Calculated properties

We ran HSE06+D3 on RbW2O4F5 in P2/c and found that its theoretical least direct gap is 5.44 eV, its theoretical band gap with spin-orbit coupling is 4.45 eV, its density is 5.75 g/cm³ and its energy above competing phases is 8 meV/atom.
We ran HSE06 on tetragonal Sn$_2$BeMgP$_4$ in I$\bar{4}$, tetragonal and found that its theoretical least direct gap is 1.94 eV.
When orthorhombic TaLu$_3$O$_7$ in C222$_1$, orthorhombic is calculated with r²SCANh, the theoretical least direct gap is 4.93 eV, the theoretical band gap with spin-orbit coupling is 4.71 eV, the density is 9.71 g/cm³ and the energy above competing phases is 11 meV/atom.
We ran HSE06 on orthorhombic AlZn$_4$LiSi$_6$S$_6$ in Cmc2$_1$, orthorhombic and found that its theoretical least direct gap is 1.35 eV.
We ran HSE06 on RaTiO3 in Pbcm and found that its theoretical least direct gap is 5.64 eV, its theoretical band gap with spin-orbit coupling is 5.55 eV, its density is 6.29 g/cm³ and its energy above competing phases is 31 meV/atom.
We ran HSE06 on KLaCu4O8 in I-4m2 and found that its theoretical least direct gap is 2.83 eV, its density is 4.53 g/cm³ and its energy above competing phases is 75 meV/atom.
When tetragonal Ag$_2$GeO$_3$ (silver metagermanate) in I4/m, tetragonal is calculated with HSE06, the theoretical least direct gap is 1.71 eV.
When K6Mo2O9 in Fm-3m is calculated with HSE06, the theoretical least direct gap is 3.10 eV.
We ran HSE06 on orthorhombic BeSr$_2$O$_3$ in Cmce, orthorhombic and found that its theoretical least direct gap is 5.67 eV and its theoretical band gap with spin-orbit coupling is 5.56 eV.
We ran HSE06 on trigonal RhPt$_2$RbSe$_6$ in P$\bar{3}$1m, trigonal and found that its theoretical least direct gap is 2.05 eV.
We ran HSE06 on monoclinic Zr$_3$LaN$_5$ in C2/m, monoclinic and found that its theoretical least direct gap is 0.72 eV and its theoretical band gap with spin-orbit coupling is 0.50 eV.
We ran HSE06 on Bi2SnTeO8 in P-1 and found that its theoretical least direct gap is 4.31 eV, its theoretical band gap with spin-orbit coupling is 4.04 eV, its density is 8.22 g/cm³ and its energy above competing phases is -13 meV/atom.
When monoclinic Al$_2$Mg$_2$O$_5$ in C2/m, monoclinic is calculated with HSE06, the theoretical least direct gap is 6.04 eV, the density is 3.58 g/cm³ and the energy above competing phases is 67 meV/atom.
We ran HSE06 on orthorhombic AgLi$_4$I$_5$ in Pna2$_1$, orthorhombic and found that its theoretical least direct gap is 4.61 eV.
We ran HSE06 on monoclinic GaO$_2$H$_2$Cl in C2/m, monoclinic and found that its theoretical least direct gap is 5.66 eV and its theoretical band gap with spin-orbit coupling is 5.44 eV.
We ran HSE06 on cubic Ca$_3$SrSe$_4$ in Pm$\bar{3}$m, cubic and found that its theoretical least direct gap is 2.99 eV and its theoretical band gap with spin-orbit coupling is 2.85 eV.
When monoclinic VAgP$_2$S$_6$ in P2/c, monoclinic is calculated with HSE06, the theoretical least direct gap is 1.59 eV.
When chalcopyrite BeSiAs$_2$ in I$\bar{4}$2d, tetragonal is calculated with HSE06+D3, the theoretical least direct gap is 1.56 eV, the theoretical band gap with spin-orbit coupling is 1.45 eV, the density is 4.28 g/cm³ and the energy above competing phases is -117 meV/atom.
We ran HSE06 on trigonal Sc$_7$As$_3$S$_6$ in P$\bar{3}$1m, trigonal and found that its theoretical least direct gap is 1.77 eV and its theoretical band gap with spin-orbit coupling is 0.30 eV.
We ran HSE06+D3 on hexagonal WB$_2$S$_4$ in P$\bar{6}$m2, hexagonal and found that its theoretical least direct gap is 2.88 eV and its density is 5.39 g/cm³.
We ran HSE06 on rhombohedral Ca$_3$(AsO$_4$)$_2$ (calcium arsenate) in R$\bar{3}$m, rhombohedral and found that its theoretical least direct gap is 6.14 eV.
We ran HSE06 on trigonal TeO$_2$ (tellurium dioxide) in P3$_2$21, trigonal and found that its theoretical least direct gap is 4.10 eV. In the lab, TeO2 (alpha-TeO2 (paratellurite), P41212) shows a smallest direct gap of 3.79 eV (powder, diffuse reflectance spectroscopy).
We ran HSE06 on monoclinic Na$_3$SbO$_4$ (sodium orthoantimonate) in P2/c, monoclinic and found that its theoretical least direct gap is 4.15 eV.
We ran HSE06 on orthorhombic Zn$_2$Mg$_4$As$_3$N$_9$ in Cmc2$_1$, orthorhombic and found that its theoretical least direct gap is 3.84 eV, its theoretical band gap with spin-orbit coupling is 3.71 eV, its density is 4.53 g/cm³ and its energy above competing phases is 28 meV/atom.
When orthorhombic W$_2$Se$_3$S in Cmce, orthorhombic is calculated with HSE06, the theoretical least direct gap is 1.89 eV and the theoretical band gap with spin-orbit coupling is 1.58 eV.
When triclinic Na$_6$Ga$_2$O$_8$He in P1, triclinic (spin-restricted) is calculated with r2SCAN, the theoretical least direct gap is 3.25 eV.
When tetragonal CuBiOI$_2$ in P4/nmm, tetragonal is calculated with HSE06+D3, the theoretical least direct gap is 1.08 eV and the density is 7.58 g/cm³.
We ran HSEsol on triclinic Ga$_4$Mg$_7$PbAg$_4$Se$_{16}$ in P1, triclinic and found that its theoretical least direct gap is 2.19 eV, its theoretical band gap with spin-orbit coupling is 1.57 eV, its density is 4.76 g/cm³ and its energy above competing phases is 51 meV/atom.
We ran HSE06 on monoclinic GaCl$_3$ (gallium trichloride) in C2/m, monoclinic and found that its theoretical least direct gap is 5.47 eV.
We ran HSE06+D3 on monoclinic HgZnS$_2$HCl in P2$_1$/m, monoclinic and found that its theoretical least direct gap is 2.62 eV, its theoretical band gap with spin-orbit coupling is 2.61 eV, its density is 4.89 g/cm³ and its energy above competing phases is 36 meV/atom.
We ran HSE06 on tetragonal InLi$_5$As$_2$Te in I$\bar{4}$m2, tetragonal and found that its theoretical least direct gap is 1.64 eV and its theoretical band gap with spin-orbit coupling is 1.50 eV.
We ran HSE06 on tetragonal GaIn$_4$As$_5$ in I$\bar{4}$, tetragonal and found that its theoretical least direct gap is 0.57 eV and its theoretical band gap with spin-orbit coupling is 0.44 eV. In experiments on In0.8Ga0.2As (alloy, zinc blende, F-43m), the band gap is 0.52 eV (film, 300 K, photoluminescence) and the band gap is 0.55 eV (film, 77 K, photoluminescence).